Simulation summary

[HSE06@PBE] demicheleite-(Br) (BiSBr) (Pnma), -4.5% biaxial strain in the (100) plane: calculated bandgap = 2.37 eV; vs measured: unstrained BiSBr (Pnma): optical gap 1.96 eV (optical absorption)
[PBE] ScFe2P2 (P4/nmm): volume per atom = 13.1 A^3/atom
[LDA (VWN)] rhombohedral Zr₃Sn₃N₈ (zirconium tin nitride) (R3̄m): effective mass of electrons = 0.52 m_e
[PET-MAD-S 1.6 (machine-learned potential)] hexagonal YRu₃Si₂ (yttrium ruthenium silicide) (P6/mmm), -3% isotropic strain within the (101̄0) plane: strain energy E_s = 30.36 meV/atom, mean in-plane normal stress in the tension-positive convention = -9.875 GPa
[revPBE] molybdenum diselenide (MoSe₂), ultrathin sheet: lowest zone-center optical phonon frequency (negative if imaginary) = 154.6 cm^-1
[r2SCAN] hexagonal Ag-In-Sn compound AgInSn₂ (P6̄m2): formation energy = 0.12 eV per atom
[PBEsol] CaF2-type nickel disilicide: volume per atom = 13.0 A^3/atom; vs measured: volume 13.17 Å³/atom (diffraction)
[r2SCAN] BaCdBiF (P4/nmm): hole effective mass (harmonic mean over directions) = 0.282 m_e